{"compound": "tetragonal Ba2MoO4", "space_group": "No. 139", "system": "nonmagnetic calculation", "method": "r2SCAN", "ρ_calc [g/cc]": 6.65, "energy of cohesion [eV per atom]": 5.68, "density of states at the Fermi level [per eV per atom]": 0.375}
{"compound": "tetragonal HfMoAl6", "space_group": "No. 123", "method": "r2SCAN", "shear elastic modulus [GPa]": 98, "E [GPa]": 236}
{"compound": "2H-InSe", "space_group": "No. 194", "method": "HSE06+D3", "total magnetic moment per atom [μB/atom]": 0.00}
{"compound": "B3 MgSe", "system": "Al_Mg", "method": "r²SCAN+rVV10, against HSE06's band edges", "donor ionization energy ΔE_D from the conduction band edge [eV]": 0.29, "deepest defect level measured from the nearest band edge [eV]": 0.29}
{"compound": "hexagonal Sr3Ta6Si4O26", "space_group": "No. 189", "system": "(0001) surface plane", "method": "r2SCAN", "valence band maximum below the vacuum level [eV]": 5.47}
{"compound": "Ni2CuIn", "space_group": "I4/mmm", "method": "r2SCAN", "compression modulus [GPa]": 162}
{"compound": "tetragonal TiZnAl2", "space_group": "No. 123", "system": "(212) surface plane", "method": "r2SCAN", "vacuum work function [eV]": 4.27}
{"compound": "orthorhombic La2SnO5", "space_group": "No. 62", "method": "r²SCAN (on a learned potential's structures, which DFT didn't relax again where its forces were small, with any size correction from that potential's own relaxations)", "remark": "here with no correction for the supercell's size", "interstitial Cu migration barrier along the lowest-energy path [eV]": 0.831}
{"compound": "pyrochlore La2Zr2O7", "method": "r²SCAN+U ΔSCF, scaled to measurement", "estimated E_abs (Ce³⁺, lowest 4f→5d) [eV]": 3.40}
{"compound": "cubic W3Re", "space_group": "No. 223", "system": "(100) surface plane", "method": "r2SCAN", "surface energy γ [J/m^2]": 3.46}
{"compound": "orthorhombic ScSbTe3", "space_group": "No. 62", "method": "r²SCAN+rVV10", "E_f [eV per atom]": -0.76}
{"compound": "hexagonal NaSrAs", "space_group": "No. 189", "method": "r2SCAN", "total magnetic moment per atom [μB/atom]": 0.00}
{"compound": "rhombohedral MgZnTeSe", "space_group": "No. 160", "method": "the study of doping limits (r²SCAN+rVV10, against HSE06's band edges)", "CBM energy minus n-type Fermi-level pinning energy [eV]": 0.28, "p-type dopability limit above the valence band edge [eV]": -0.37, "lower of the two doping limits, each measured into the gap from its band edge [eV]": -0.37}
{"compound": "tetragonal Ga2SiSe", "space_group": "No. 122", "method": "r²SCAN+rVV10", "ρ_calc [g/cc]": 4.47, "energy relative to competing phases [meV per atom]": 42, "energy of cohesion [eV per atom]": 3.69}
{"compound": "cubic ordered Cd0.25Zn0.75Se", "space_group": "No. 215", "lab value": "Cd0.25Zn0.75Se (alloy, F-43m): band gap = 2.46 eV (film, 15 K, photoluminescence)", "method": "G0W0 with the Wannier-Mott model (from r²SCAN)", "remark": "with the binding by the Wannier-Mott model", "calculated optical gap E_opt from G_0W_0 plus the Bethe-Salpeter equation [eV]": 2.39, "lowest zero-momentum exciton energy E_X (G0W0/BSE) [eV]": 2.39}
{"compound": "monoclinic MgZn2Se3", "space_group": "No. 9", "system": "V_Zn^0", "method": "r²SCAN+rVV10", "ΔM_tot per vacancy [μB]": 1.84}
{"compound": "YPdGa2", "space_group": "Cmcm", "method": "r²SCAN+rVV10", "ρ_calc [g/cc]": 7.67, "energy relative to competing phases [meV per atom]": -26, "energy of cohesion [eV per atom]": 4.58, "density of states at the Fermi level [per eV per atom]": 0.37}
{"compound": "rhombohedral Ti2TaMo2", "space_group": "No. 166", "system": "(20-25) surface plane", "method": "r2SCAN", "surface energy γ [J/m^2]": 2.71}
{"compound": "monoclinic Sc6Se2S", "space_group": "No. 14", "method": "r²SCAN+rVV10", "E_f [eV per atom]": -1.26}
{"compound": "cubic Ba2Ir3O9", "space_group": "No. 197", "method": "r2SCAN", "total magnetic moment per atom [μB/atom]": 0.00}
{"compound": "orthorhombic PbSbO2I", "space_group": "No. 63", "system": "(130) surface plane", "method": "r²SCAN+rVV10", "valence band maximum below the vacuum level [eV]": 5.60}
{"compound": "monoclinic As3Se2", "space_group": "No. 12", "system": "(001) surface plane", "method": "rev-vdW-DF2", "valence band maximum below the vacuum level [eV]": 5.11}
{"compound": "Bi3InS6", "space_group": "R3m", "method": "r2SCAN", "ρ_calc [g/cc]": 5.89, "energy relative to competing phases [meV per atom]": 38, "energy of cohesion [eV per atom]": 3.17}
{"compound": "Rh36IrSn23", "space_group": "R3", "method": "PBEsol", "remark": "the magnetic order is undecided", "total magnetic moment per atom [μB/atom]": 0.01}
{"compound": "orthorhombic Zr2Se", "space_group": "No. 62", "system": "(100) surface plane", "method": "r2SCAN", "surface energy γ [J/m^2]": 1.14}
{"compound": "α-TiAu", "system": "(001) surface plane", "method": "r2SCAN", "E_ads of CO (r2SCAN) [eV]": -0.878}
{"compound": "α-Sn", "space_group": "Fd-3m", "system": "(211) surface", "lab value": "Sn (I41/amd): mean surface energy = 0.673 J/m² (at melting point, in vacuum, zero creep)", "method": "r²SCAN+rVV10", "surface energy γ [J/m^2]": 0.87}
{"compound": "trigonal Ti3Mn2Rh", "space_group": "No. 164", "method": "r2SCAN", "compression modulus [GPa]": 160}
{"compound": "cubic SrTaO3", "system": "(310) surface plane", "method": "r²SCAN+rVV10", "surface energy γ [J/m^2]": 1.37}
{"compound": "orthorhombic PrGaO3", "system": "(121) surface plane", "method": "r2SCAN", "surface energy γ [J/m^2]": 1.29}
{"compound": "tetragonal RbInTe2", "space_group": "No. 140", "method": "HSE06+D3", "V/N [A^3/atom]": 33.7}
{"compound": "orthorhombic CaTa2N4", "space_group": "No. 63", "method": "r²SCAN, harmonic", "lowest Γ-point optical phonon frequency (r2SCAN, negative if imaginary) [1/cm]": -131, "r2SCAN frequency of the highest-lying Γ phonon before the LO-TO correction [1/cm]": 882, "min. cell-doubling phonon freq. (r2SCAN, imaginary as negative) [1/cm]": -94, "r²SCAN minimum phonon frequency (negative if imaginary, otherwise set to 0) [1/cm]": -131, "highest phonon frequency calculated with r2SCAN [1/cm]": 892}